{"compound": "ordered Hf0.6Ti0.4N(100) slab", "space_group": "C2/m", "system": "13.6 Å film", "method": "DFT-PBE", "mean NN distance [angstrom]": 2.123, "vertical distance between the film's topmost and bottommost nuclei [angstrom]": 12.38, "shortest interatomic distance d_min [angstrom]": 2.000}
{"compound": "PdAs2", "space_group": "C2/c", "system": "Au substituting for Pd, 1 in 18", "method": "r²SCAN+D3(BJ)-ATM", "remark": "doubtful: it includes the strain energy of another functional's geometry", "ΔE_sub [eV]": 0.86}
{"compound": "LuS4Sc3", "space_group": "Pm-3m", "method": "DFT-PBE", "longitudinal sound speed in the polycrystalline material [km/s]": 5.841, "polycrystalline shear wave velocity [km/s]": 3.252, "Debye characteristic temperature from elastic data [K]": 409.4}
{"compound": "hexagonal CW", "system": "Mo-for-W substitution, 25% Mo", "method": "AM05", "DOS within ~0.4 eV of E_F [states/eV per atom]": 0.174}
{"compound": "SbAsS3", "space_group": "Pmn21", "method": "PBE+D3(BJ)", "D_calc [g cm⁻³]": 4.364, "mean NN distance [angstrom]": 2.411, "lattice parameter a [angstrom]": 3.695, "b-axis lattice constant [angstrom]": 11.14, "c-axis lattice parameter [angstrom]": 10.83, "average distance between Sb and its 3 nearest neighbours [angstrom]": 2.574, "experimental value": "SbAsS3 (getchellite, P21/c): density 4.02 g/cm³ (from X-ray cell)"}
{"compound": "CsNa2", "space_group": "P63/mmc", "method": "DFT (LDA)", "DOS within ~0.4 eV of E_F [states/eV per atom]": 0.618}
{"compound": "ordered Hf0.5Ti0.5O2(110) slab", "space_group": "I4_1md", "system": "7.1 Å film", "method": "DFT-PBEsol", "mean NN distance [angstrom]": 1.904, "vertical distance between the film's topmost and bottommost nuclei [angstrom]": 6.625, "shortest interatomic distance d_min [angstrom]": 1.803}
{"compound": "ordered InP0.5As0.5", "space_group": "P-4m2", "system": "neutral As vacancy defect, 32-atom cell, from the pure elements", "method": "DFT-PBEsol", "remark": "doubtful", "formation enthalpy [eV]": 2.24}
{"compound": "Ru2ScTa(110) slab", "space_group": "Fm-3m", "system": "4.4 Å film", "method": "r²SCAN+SOC", "remark": "doubtful", "D(E_F) [states/eV per atom]": 0.480}
{"compound": "fluorite-type In2Pt(111) slab", "system": "18.7 Å film", "method": "revPBE", "DOS within ~0.2 eV of E_F [states/eV per atom]": 0.452}
{"compound": "AgF3Rb", "space_group": "Pm-3m", "system": "neutral F vacancy defect, 35-atom cell", "method": "DFT-PBEsol", "DOS within ~0.4 eV of E_F [states/eV per atom]": 0.258}
{"compound": "InN3Sc2(001) slab", "space_group": "Immm", "system": "14.4 Å film", "method": "DFT (LDA)", "remark": "doubtful: it includes the strain energy of another functional's geometry", "surface energy σ [J/m^2]": 2.99}
{"compound": "HfN3TiZr", "space_group": "Imm2", "system": "neutral N vacancy defect (site 1 of 3), 30-atom cell", "method": "DFT-r2SCAN", "average displacement of first-nearest-neighbor atoms away from the defect site [angstrom]": 0.053, "maximum displacement of a host atom from its unrelaxed position [angstrom]": 0.116}
{"compound": "N5Ti4V", "space_group": "Immm", "method": "PET-MAD-S 1.6 (machine-learned potential)", "lowest zone-centre optic mode frequency (negative when imaginary) [1/cm]": -96.39}
{"compound": "CrPS4", "system": "sheet", "method": "DFT-PBEsol", "valence band maximum below the vacuum level [eV]": 5.64}
{"compound": "HfVO4", "space_group": "P-421m", "system": "(100) surface, 7.0 Å film", "method": "DFT-PBEsol", "net spin moment [μB per atom]": 0.17}
{"compound": "OSn", "space_group": "Pmn2_1", "system": "ultrathin sheet, 1 layer", "method": "PBE+D3(BJ)", "valence band maximum below the vacuum level [eV]": 5.40, "experimental value": "OSn (P4/nmm): ionisation energy 4.65 eV (film, p-type, measured in air, photoelectron spectroscopy in air)"}
{"compound": "ordered Sn0.25Si0.25Ge0.5(110) slab", "space_group": "I-42d", "system": "6.3 Å film, hydrogen-capped", "method": "DFT-r2SCAN", "surface energy γ relative to the bulk crystal and gas-phase H2 [J/m^2]": 0.331}
{"compound": "cubic perovskite CsF3Hg", "method": "PET-MAD-S 1.6 (machine-learned potential)", "mean atomic volume [Å^3/atom]": 19.3, "experimental value": "volume 19.09 Å³/atom (diffraction)"}
{"compound": "AlGa2Sb3(100) slab", "space_group": "Imm2", "system": "8.8 Å film", "method": "HSE06@PBE", "calculated smallest direct gap [eV]": 1.365}
{"compound": "Al2As2GaP", "space_group": "P3m1", "system": "neutral Ga vacancy defect, 24-atom cell, from the pure elements", "method": "MACE-MPA-0 (machine-learned potential)", "formation enthalpy [eV]": 3.09}
{"compound": "C", "space_group": "Fd-3m", "system": "(110) surface, 7.5 Å film, hydrogen-capped", "method": "GLLB-SC", "calculated band gap E_g [eV]": 5.19, "experimental value": "C (diamond, Fd-3m): band gap 5.45 eV (undoped)"}
{"compound": "ThPdSn", "space_group": "F-43m", "system": "(110) surface, 14.2 Å film", "method": "DFT-r2SCAN", "surface energy σ [J/m^2]": 1.43}
{"compound": "HfS2Se2Sn", "space_group": "Pm", "system": "ultrathin sheet, 1 layer", "method": "DFT-HSE06", "remark": "doubtful: the step to a band edge, which was taken from another method's bands, may not hold here", "calculated smallest direct gap [eV]": 1.250}
{"compound": "YTeF", "space_group": "P4/nmm", "system": "(100) surface, 6.1 Å film", "method": "PBE0@PBE", "calculated smallest direct gap [eV]": 2.882}
{"compound": "delta-GaSe", "system": "ultrathin sheet, 2 layers", "method": "PBE+D3(BJ)", "CBM depth below vacuum [eV]": 3.97, "experimental value": "GaSe (phase not stated): electron affinity 3.35 eV"}
{"compound": "MoPtTe8W2", "space_group": "Pm", "method": "DFT (LDA)", "remark": "doubtful: it includes the strain energy of another functional's geometry", "alloy formation enthalpy from the P21/m parent compounds WMoTe4 and WPtTe4 [meV atom⁻¹]": 37.08}
{"compound": "CGaTa2 MAX phase", "space_group": "P6_3/mmc", "system": "N-for-C substitution, 1 in 8", "method": "WC", "DOS within ~0.4 eV of E_F [states/eV per atom]": 0.359}
{"compound": "ordered Hf0.2Ti0.8N", "space_group": "R-3m", "system": "neutral antisite Ti on the Hf sublattice, 40-atom cell", "method": "DFT-r2SCAN", "average displacement of first-nearest-neighbor atoms away from the defect site [angstrom]": -0.036, "maximum displacement of a host atom from its unrelaxed position [angstrom]": 0.037}
{"compound": "B2 HgLi", "method": "DFT-PBEsol", "DOS within ~0.2 eV of E_F [states/eV per atom]": 0.295, "average electron speed at the Fermi level [10⁵ m/s]": 12.22}
{"compound": "Ir4PdPtNi2Si8", "space_group": "Cm", "method": "DFT-PBE", "formation energy from the elements [eV per atom]": -0.64}
{"compound": "MoAsF", "space_group": "R3m", "system": "sheet, 3 layers", "method": "LAK", "remark": "doubtful", "CBM depth below vacuum [eV]": 5.02}